Computed values

[r²SCAN] (10-13)-oriented hexagonal TaCrB4 surface in P6/mmm, no. 191: WF = 4.64 eV
[r²SCAN] (01-13)-oriented alpha-Ta2C surface in P-3m1, no. 164: surface energy γ = 3.27 J m⁻²
[Boltzmann equation in r2SCAN] monoclinic TlBS3 in P2_1/c, no. 14: mean relative phonon linewidth at 300 K (BTE, r2SCAN) = 8.00 %
[r²SCAN] CsRe3O6F10 in P-1: calculated Kane energy at the minimum direct band gap = 0.00 eV
[r²SCAN] trigonal Mg2ZnAs2 in P3m1, no. 156: LTC in the direction of easiest heat flow at 300 K from the phonon Boltzmann equation at the r2SCAN level = 2.07 W/(m·K)
[r2SCAN+rVV10] orthorhombic Ca5Al2As6 in Pbam, no. 55: E_form = -1.20 eV/atom
[r2SCAN+U] (001)-oriented natrochalcite-type NaNi2H3S2O10 surface: IP = 6.96 eV
[r2SCAN+rVV10] orthorhombic BaCl2 in Pnma, (010) surface: surface energy γ = 0.45 J m⁻²
[r2SCAN+U, with HSE06's ε∞] gamma-Fe2SiO4 in Fd-3m, no. 227: static dielectric constant ε0 = 10.1 [expt.: Fe2SiO4 (Pnma): static permittivity = 8.92 (along a, two-terminal capacitance at 1 MHz)]
[r²SCAN] Ni2TiSi in P63/mmc, (10-12) surface, no spin: WF = 4.12 eV
[r2SCAN+rVV10] HfTi4Te10 in P-3m1: spectral bandwidth of optical hyperbolicity = 0.00 eV, CIELAB chroma = 3, L* value = 66, CIELAB red–green component = 2, yellowness (b*) = -2, lowest principal plasma energy = 1.68 eV
[r2SCAN+rVV10] (102)-oriented tetragonal AgCu2AsTe4 surface in I-42m, no. 121: WF = 5.27 eV
[r²SCAN] (111)-oriented half-Heusler MgPtSb surface: surface energy γ = 0.90 J m⁻²
[HSE06] Cd4TeSeS2 in I-4: calculated Eg = 1.64 eV
[r²SCAN] wolframite-type MnMoO4: E_form = -2.16 eV/atom [expt.: MnMoO4 (C2/m): formation enthalpy = -284.8 kcal/mol (298 K, solution calorimetry)]
[r²SCAN] monoclinic KAuSn in C2/m, no. 12: volume = 30.4 A^3/atom
[r²SCAN] YAs5O14 in Pnma: calculated Eg = 3.66 eV
[r²SCAN] (112)-oriented orthorhombic Y3NiGa10 surface in Pmmm, no. 47, spin-unpolarized: WF = 4.11 eV
[HSE06, on the structure from r2SCAN+U] olivine MgNiSiO4: clamped-ion dielectric permittivity ε(∞) = 3.11
[r²SCAN] rhombohedral Ti8C4N in R-3m, no. 166: B0 = 184 GPa
[r²SCAN] orthorhombic Sc2ZrCo in Cmcm, no. 63: B0 = 78 GPa
[HSE06] triclinic Li2Ti12O25 in P1, no. 1: magnetic moment = 0.00 μ_B/atom
[r2SCAN with independent particles and G0W0's gap, at 589 nm] KSi3As3 in Pbam: birefringence at 589 nm (if below the direct band gap) = 0.339, sub-direct-gap refractive index n(589 nm) = 3.03
[G₀W₀@r2SCAN] orthorhombic W2Si in Fddd, no. 70: G0W0 electron lifetime at 2 eV = 7.6 fs, electron inelastic mean free path λ at 2 eV in the G0W0 approximation = 2.1 nm, electron inelastic mean free path λ at 5 eV in the G0W0 approximation = 0.7 nm, G0W0 hole lifetime at 2 eV = 7.7 fs, inelastic scattering length of holes at 2 eV in the G0W0 approximation = 2.7 nm